Computed values

Formula  Symmetry  System  Theory  Result  measured
Mn5C2  C2/c  -  r2SCAN meta-GGA  cell volume per atom 10.3 A^3/atom  volume 9.66 Å³/atom (298 K, diffraction)
Mg4Mn5(AsO4)6  #14  element: Mg  r2SCAN meta-GGA  mean binding energy of magnesium in the compound 5.89 eV/atom; average open-circuit voltage (OCV) for full magnesium removal 2.94 V; ΔV/V0 on Mg insertion (V0 = volume of the Mg-free host) 14.1 %; E_hull of the fully Mg-depleted phase (that phase excluded from the hull) 86 meV/atom; mean Mg extraction potential from full to zero Mg content 2.94 V  -
KNiRhF6  #216  -  r²SCAN+U  mass per unit volume 4.15 g/cm3  -
LiMnF3  #160  -  r²SCAN+U  magnetic moment per atom 0.00 μ_B/atom  -
ordered Ba0.4Sr0.6O  #139  -  r²SCAN+rVV10  formation energy per atom -2.93 eV/atom  -
Be4ReN5  #82  -  r2SCAN meta-GGA  magnetic moment per atom 0.00 μ_B/atom  -
MgPuO2(OH)4·2H2O  #79  -  HSE06 hybrid DFT  computed band gap 3.47 eV  -
hafnium triselenide (HfSe3)  #11  -  r²SCAN+rVV10  computed band gap 0.52 eV  optical gap 1.02 eV (ZrSe3 type, diffuse reflectance spectroscopy)
Y3Br4  #11  -  r²SCAN+rVV10  computed band gap 0.24 eV  -
Na2Nb3B12  #166  -  DFT (PBE)  bulk modulus 157 GPa  -
La2AlVO6  #14  -  r²SCAN+U  magnetic moment per atom 0.00 μ_B/atom  -
CsZr2F9  #150  -  DFT (PBE)  computed band gap 6.54 eV  -
ZnSc2S4  #227  -  HSE06, on the structure from r²SCAN, of the electrons alone, at long wavelengths  n_HSE06 2.479; birefringence Δn calculated with HSE06 0.000  -
tetragonal TlInSe2  I4/mcm  start: r²SCAN  G0W0 from r²SCAN  minimum direct gap from r²SCAN-based G₀W₀ 1.53 eV; ΔEg (direct minus fundamental, G0W0 from r²SCAN) 0.00 eV  smallest direct gap 1.36 eV (TlSe type, single crystal, forbidden direct transition fit, optical absorption)
MgZr2Be2  #127  -  DFT (PBE)  computed band gap 0.00 eV  -
Ni3Mo2O8(SeO3)  #2  -  r²SCAN+U  mass per unit volume 5.16 g/cm3; energy relative to competing phases -2 meV/atom  -